Calculated properties

At the r²SCAN level, Hf3Ti2N6 (space group P63/mmc) shows a formation enthalpy of -1.79 eV per atom.
According to r²SCAN, the (10-10) surface of hexagonal Li8GeO6 (space group P63cm, No. 185) has a r2SCAN E_ads(CH4, molecular) of -0.15 eV.
According to r²SCAN, tetragonal FeNiP (space group P4/nmm, No. 129) has an elastic shear modulus of 84 GPa and a Young's modulus E of 215 GPa.
According to r²SCAN, cubic Sc5Ti4Pt18 (space group F-43m, No. 216) (remark: the magnetic order is undecided) has a net magnetic moment μ of 0.01 μB/atom.
According to r2SCAN+rVV10, orthorhombic Ba31Se32 (space group Amm2, No. 38) has a bulk modulus of 37 GPa.
According to r2SCAN+rVV10, tetragonal Sc7Ta2N11 (space group P4/mmm, No. 123) has an elastic shear modulus of 113 GPa and a Young's modulus E of 291 GPa.
At the r²SCAN level, the (110) surface of orthorhombic Th4Mg3Si2 (space group Amm2, No. 38) shows a workfunction of 3.48 eV.
According to r²SCAN, In17RuWMo2O36 (space group P1) has a formation enthalpy of -1.83 eV per atom.
According to r2SCAN+rVV10, monoclinic Y12Bi3PdSe8 (space group C2/m, No. 12) has a net magnetic moment μ of 0.00 μB/atom.
At the the study of adsorption in BEEF-vdW (on RPBE's structures) level, the (001) surface of tetragonal Hf2Zr4Ru5Pd2Ag2 (space group I4/mmm, No. 139) (slab: large) shows a BEEF-vdW ensemble spread of the H* binding energy of 0.11 eV, a BEEF-vdW ensemble standard deviation of the OH adsorption energy of 0.25 eV and a BEEF-vdW ensemble uncertainty in the adsorption energy difference between H and OH of 0.27 eV.
According to r²SCAN, CoIrGa2 (space group Fm-3m) has a bulk modulus of 200 GPa.
According to r2SCAN+rVV10, CsCuTeS3 (space group P213) has a V/N of 30.6 Å³ per atom.
At the r2SCAN+rVV10 level, monoclinic NaCa2ScSb2N6 (space group C2/m, No. 12) shows a V/N of 12.6 Å³ per atom.
According to HSE, trigonal Y2Ge2Te5 (space group P-3m1, No. 164) has a calculated smallest direct band-gap energy E_g,dir of 1.33 eV and a bandgap calculated with spin–orbit coupling (SOC) of 1.02 eV.
At the HSE level, tetragonal Mg2SnSiP4 (space group I-4, No. 82) shows a net magnetic moment μ of 0.00 μB/atom.
At the band alignment in G0W0 (on r2SCAN's bands) level, the (100) surface of rocksalt strontium telluride shows an IP (G0W0) of 5.78 eV and an EA (G0W0, most stable surface) of 2.49 eV. As measured, SrTe (Fm-3m) has an electron affinity of 2.4 eV (temperature dependence of conductivity and thermionic emission).
According to GGA-PBEsol, monoclinic La6Ce3N10 (space group C2/m, No. 12) has a net magnetic moment μ of 0.00 μB/atom.
According to r2SCAN+rVV10, the (100) surface of monoclinic K2PbSnBr2Cl4 (space group P21/c, No. 14) has an ionization energy of 5.88 eV.
At the r2SCAN+rVV10 level, rhombohedral Ga2Ge2SeS (space group R3m, No. 160) shows an elastic shear modulus of 25 GPa and a Young's modulus E of 62 GPa.
According to HSE, monoclinic SrSn3Nb8O24 (space group C2, No. 5) has a calculated E_g of 2.82 eV.
According to r²SCAN, Mg3Sc2Al8Te8S10 (space group R-3m) has a theoretical density of 3.45 g/cc, a signed distance to the hull of all other phases (positive above) of 30 meV/atom and an E_coh per atom of 4.06 eV per atom.
According to HSE, HfZrBr8 (space group P2) has a calculated E_g of 3.98 eV.
According to r2SCAN+rVV10, CuAl5S8 thiospinel has a net magnetic moment μ of 0.00 μB/atom.
At the r2SCANh level, alpha-ferric oxide shows a calculated E_g of 2.86 eV. In the lab, it shows a band gap of 2.2 eV (α, pure).